First-principles data

Calculations on Pd<sub>4</sub>GeSi (space group P-6m2, #187) with RPBE yield a calculated energy gap of 0.0 eV.
With GGA-PBEsol, we obtain for Zr2TiN3 (space group P21/m) (-2% biaxial strain in the (010) plane) a calculated energy gap of 0.0 eV.
Calculations on Cd<sub>4</sub>P<sub>6</sub>ICl (space group C2, #5) with PW91 (remark: doubtful: it includes the strain energy of another functional's geometry) yield a formation energy from the elements of -0.3 eV atom⁻¹.
Calculations on TiSn<sub>2</sub>SiO<sub>8</sub> (space group P-1, #2) with BLYP yield a m<sub>e</sub>* of 1.29 m_e.
With PET-MAD-S 1.6 (machine-learned potential), we obtain for delta-AuSn (space group P63/mmc) (+2% uniaxial strain along [11-20], other dimensions held) (remark: without LO-TO splitting) a highest phonon wavenumber at q = 0 (without LO–TO splitting) of 156 cm⁻¹.
Calculations on TaNbN<sub>2</sub> (space group Imm2, #44) (+3% strain applied along the [001] axis) with AM05 (remark: doubtful) yield a density of states N(E) averaged over approximately E<sub>F</sub> ± 0.2 eV of 0.073 states/eV per atom.
Calculations on rutile WO<sub>2</sub> with r2SCAN meta-GGA yield a lowest zone-centre optic mode frequency (negative when imaginary) of 131.8 cm⁻¹.
With HSE06@PBE, we obtain for LaYS<sub>3</sub> (space group P3m1, #156) (+0.5% strain applied along the [11-20] axis) a calculated min. direct gap of 3.125 eV. Measurements on unstrained LaYS3 (P21/m) find a band gap of 2.0 eV (at an unstated temperature).
With AM05, we obtain for BiScO3 (space group P3m1) (remark: doubtful: it includes the strain energy of another functional's geometry) a formation energy from the elements of -2.2 eV atom⁻¹.
With PBE0@PBE, we obtain for InAl<sub>2</sub>BN<sub>4</sub> (space group Cm, #8) (under 6 GPa) a calculated min. direct gap of 3.914 eV.
Calculations on MnFePd<sub>3</sub>Ni<sub>3</sub> (space group Pmm2, #25) with vdW-DF (remark: doubtful: it includes the strain energy of another functional's geometry) yield a formation energy from the elements of -0.1 eV atom⁻¹.
With MACE-MPA-0+D3(BJ) (machine-learned potential), we obtain for CsRbAu<sub>2</sub>O<sub>4</sub> (space group Amm2, #38) (remark: doubtful: it relaxed to a cell whose proportions differ from the given one's by over 8%; without LO-TO splitting) a highest phonon wavenumber at q = 0 (without LO–TO splitting) of 580 cm⁻¹.
With r2SCAN meta-GGA, we obtain for GaAs (+2% axial strain along [111] at fixed cross-section) a calculated energy gap of 0.7 eV. Measurements on unstrained GaAs (cubic, F-43m) find a band gap of 1.42 eV (direct).
With r2SCAN meta-GGA, we obtain for AuLi<sub>3</sub> (space group Pm-3m, #221) a volume per atom of 15 Å³ per atom. Measurements on AuLi3 (Fm-3m) find a volume of 15.64 Å³/atom (diffraction).
Calculations on Ta<sub>2</sub>NbPS<sub>10</sub> (space group Pmm2, #25) (under 1 GPa) with GGA-PBEsol (remark: doubtful: the cell's symmetry or starting geometry may have kept it from a lower structure) yield a length of lattice vector a of 4.509 Å, a lattice constant b of 8.544 Å, a cell length c of 7.690 Å, a density of 4.520 g cm⁻³, an average nearest-neighbor distance of 2.278 Å and a shortest center-to-vertex distance in the Ta coordination polyhedron of 2.240 Å.
With SevenNet-0 (machine-learned potential), we obtain for Sr<sub>2</sub>ScTaO<sub>6</sub> (space group P4/mmm, #123) a volume per atom of 14 Å³ per atom.